Computed values

compound & symmetry & case & method & calculated VBM–CBM gap [eV] & expt. \\
\hline
SnGeO4 & Pmmm & +4.5% uniaxial strain along [100] & r²SCAN & 1.23 & - \\
rhombohedral GeC & R$\bar{3}$m & - & GGA-PBEsol & 0.41 & - \\
tetragonal W$_{2}$Ga & I4/mcm & - & HSE & 0.00 & - \\
tetragonal Mg$_{2}$Zn$_{2}$SeTe$_{3}$ & P$\bar{4}$m2 & sheared by +1.5% between the [100] and [001] axes & GGA-PBEsol & 1.56 & - \\
monoclinic Rb$_{2}$PdHg$_{2}$Cl$_{8}$ & C2/m & - & HSE12 & 3.89 & - \\
tetragonal SrZn$_{2}$MgGa & I4mm & - & r2SCAN+SOC & 0.00 & - \\
tetragonal CsKRb$_{2}$Mg$_{4}$P$_{4}$ & I4mm & (100) plane strained biaxially by +2% & PBE0 & 2.70 & - \\
chalcopyrite CuInS$_{2}$ & I$\bar{4}$2d & (100) plane strained biaxially by -1% & MGGAC & 0.66 & unstrained CuInS2 (chalcopyrite, I-42d): band gap 1.54 eV \\
hexagonal LaCO$_{3}$F & P$\bar{6}$2m & - & HSE & 6.84 & - \\
orthorhombic ThTeF$_{2}$ & Pmmn & - & HSE & 2.07 & - \\
cubic Rh$_{6}$Al$_{2}$B & Fm$\bar{3}$m & - & WC & 0.00 & - \\
cubic Ba$_{2}$LaAsO$_{6}$ & Fm$\bar{3}$m & - & SOGGA & 3.86 & - \\
rhombohedral AlScIn$_{2}$N$_{4}$ & R$\bar{3}$m & - & r²SCAN & 2.19 & - \\
tetragonal V$_{3}$Ni$_{2}$ & I4/mmm & - & r2SCAN+rVV10 & 0.00 & - \\
rhombohedral perovskite LaGaO$_{3}$ & - & - & r²SCAN & 4.39 & LaGaO3 (Pnma): band gap 4.4 eV \\
orthorhombic KBaTi$_{2}$O$_{6}$ & Pmm2 & - & HSE & 0.00 & - \\